HSE06 run on Cu4La4O4SeS3 (P4mm) finished: theoretical band gap including spin-orbit coupling = 2.82 eV
r2SCANh run on Ga24In7SbP32 (P-43m) finished: theoretical band gap including spin-orbit coupling = 0.62 eV, crystal density = 4.31 g cm⁻³, energy relative to the most stable decomposition products = 61 meV atom⁻¹
HSE06 run on BeZn7Se8 (F-43m) finished: theoretical band gap including spin-orbit coupling = 2.58 eV
HSEsol run on ReAl8Ag16B7Se32 (P-4) finished: theoretical band gap including spin-orbit coupling = 1.47 eV, crystal density = 5.70 g cm⁻³, energy relative to the most stable decomposition products = 74 meV atom⁻¹
HSE06 run on ScGa15N16 (I-43m) finished: theoretical band gap including spin-orbit coupling = 3.16 eV, crystal density = 5.90 g cm⁻³, energy relative to the most stable decomposition products = 46 meV atom⁻¹
HSE06 run on RuHf16Zn15O48 (R3) finished: theoretical band gap including spin-orbit coupling = 3.30 eV, crystal density = 8.43 g cm⁻³, energy relative to the most stable decomposition products = 80 meV atom⁻¹
HSE06 run on CaMg15Ge16AsN31 (P1) finished: theoretical band gap including spin-orbit coupling = 3.05 eV
HSE06 run on Ga8SbAs7 (F-43m) finished: theoretical band gap including spin-orbit coupling = 0.78 eV
HSE06 run on In2Se3 (I4_1/amd) finished: theoretical band gap including spin-orbit coupling = 1.04 eV; vs lab value: In2Se3 (alpha, 3R rhombohedral, R3m): band gap 1.42 eV (single crystal, UV-vis absorption)
HSE06 run on SrIn2P4S12 (P2) finished: theoretical band gap including spin-orbit coupling = 2.74 eV
HSEsol run on Be7Zn24SiTe32 (P-43m) finished: theoretical band gap including spin-orbit coupling = 1.50 eV, crystal density = 5.57 g cm⁻³, energy relative to the most stable decomposition products = 44 meV atom⁻¹
HSEsol run on AgCd4Sc(BF4)4F12 (P-1) finished: theoretical band gap including spin-orbit coupling = 2.07 eV, crystal density = 3.60 g cm⁻³, energy relative to the most stable decomposition products = 49 meV atom⁻¹